Formula	Symmetry	System	Functional	Remark	Result	experiment
Ba3Pb2O7	I4/mmm, tetragonal	-	PBE	doubtful: it includes the strain energy of another functional's geometry	E_form -1.8 eV/atom	-
MoZrSe2Te2	-	sheet	MS2	-	calculated band gap 0.0 eV	-
Mg2CdHg2Te5	I-4m2	+3% biaxial strain in the (110) plane, other dimensions held	LDA	-	orientationally averaged effective hole mass (harmonic average) 0.104 m0; E_strained − E_unstrained 15.44 meV/atom; average in-plane stress (tensile positive) 2.378 GPa	-
ordered Hf0.25Zr0.25Ti0.5Si2	Amm2, orthorhombic	-2% biaxial strain in the (001) plane	PET-OMat-S (machine-learned potential)	-	E_strained − E_unstrained 11.31 meV/atom; average in-plane stress (tensile positive) -6.023 GPa	-
CoNiAl	I4mm, tetragonal	-	PBEsol	-	crystal density 7.183 g cm⁻³; mean NN distance 2.433 Å; lattice parameter a 2.764 Å; lattice constant c 8.754 Å; ⟨dNN⟩ (Al site, 12-fold coordination) 2.544 Å	-
fcc Ru	-	-	r²SCAN	-	elastic constant C44 256.6 GPa; Poisson's ratio (Voigt–Reuss–Hill average) 0.258; polycrystalline longitudinal sound velocity 6.925 km s⁻¹; transverse elastic wave velocity in the polycrystal 3.956 km s⁻¹; θD from elastic constants 548.2 K	Ru (A3, P63/mmc): Debye temperature 580 K; Ru (hcp, P63/mmc): Poisson's ratio 0.25, longitudinal speed of sound 6534 m/s, transverse speed of sound 3740 m/s
VOCl	Pmmn, orthorhombic	+0.75% biaxial strain in the (001) plane	r²SCAN+D3(BJ)	-	lowest q = 0 optical phonon frequency ν_opt (minus sign if imaginary) -607.4 cm^-1	-
Co2NiCu3	P-3m1	-	MACE-MPA-0 (machine-learned potential)	-	bulk modulus K 156 GPa	-
YGaAlN3	Cm, monoclinic	-	PET-MAD-S 1.6+D3(BJ) (machine-learned potential)	-	average volume per atom 13 A^3/atom	-
TaCo2	I4/mmm, tetragonal	at 9 GPa	r²SCAN	-	electronic density of states near the Fermi level (within about 0.2 eV) 0.572 states/eV per atom; ⟨vF⟩ 3.214 10⁵ m/s; spin polarisation near the Fermi level -36.82 %; maximum local spin moment 1.546 Bohr magnetons	-
Ta3GeSn2	P3m1, trigonal	-	PBE	-	electronic density of states near the Fermi level (within about 0.2 eV) 0.792 states/eV per atom	-
PdSn	R-3m, rhombohedral	-	PBEsol	-	average volume per atom 19 A^3/atom	PdSn (Pnma): volume 18.74 Å³/atom (diffraction)
CoFePtNi9	P4mm, tetragonal	-	MACE-MPA-0 (machine-learned potential)	-	elastic constant C44 131.7 GPa	-
Cs3Cl2Br	Immm, orthorhombic	-3.6% uniaxial strain along [100]	PBEsol	-	maximum distance from Br to its first-shell neighbors 3.559 Å; strain averaged over the two transverse directions 1.274 %	-
InGa2PAs2	Imm2, orthorhombic	-2% biaxial strain in the (001) plane	PET-OMAD-S+D3(BJ) (machine-learned potential)	-	average volume per atom 22 A^3/atom	-
MgCd2Zn3O6	C222, orthorhombic	-0.5% biaxial strain in the (010) plane	HSE06@PBE	-	calculated lowest direct band-gap energy E_dir 2.019 eV	-
Y2O3	R-3c, rhombohedral	+1.5% biaxial strain in the (0001) plane	RPBE	-	calculated band gap 4.5 eV	unstrained Y2O3 (Ia-3): band gap 5.6 eV (approximate)
HfO2	Pca21	+0.75% biaxial strain in the (001) plane	LDA	-	calculated lowest direct band-gap energy E_dir 4.506 eV	unstrained HfO2 (phase not stated): smallest direct gap 5.9 eV
B2 ZrRu	Pm-3m	at 12 GPa	rSCAN	-	average volume per atom 16 A^3/atom	ZrRu (Pm-3m) at ambient pressure: volume 17.21 Å³/atom (diffraction)
HfVS4	P-6m2	-	PBE+D3(BJ)	-	average volume per atom 19 A^3/atom	-
WP2	Cmc21, orthorhombic	+2.4% uniaxial strain along [100]	PW91	-	electronic density of states near the Fermi level (within about 0.2 eV) 0.191 states/eV per atom	-
ordered Ge0.5Si2.5N4	I-4, tetragonal	+3% biaxial strain in the (110) plane, other dimensions held	GFN1-xTB (tight binding)	-	electron effective mass m* 0.80 m0	-
ordered Hf0.5Zr0.5Mo2N3	P312, trigonal	-	r²SCAN	-	lattice parameter a 5.059 Å; lattice constant c 5.751 Å; crystal density 9.609 g cm⁻³; mean NN distance 2.198 Å; minimum distance from Zr to its nearest neighbors 2.255 Å; maximum distance from Zr to its first-shell neighbors 2.255 Å	-
L11 PtAg	-	-	PBEsol	-	electronic density of states near the Fermi level (within about 0.2 eV) 0.419 states/eV per atom; ⟨vF⟩ 8.112 10⁵ m/s	-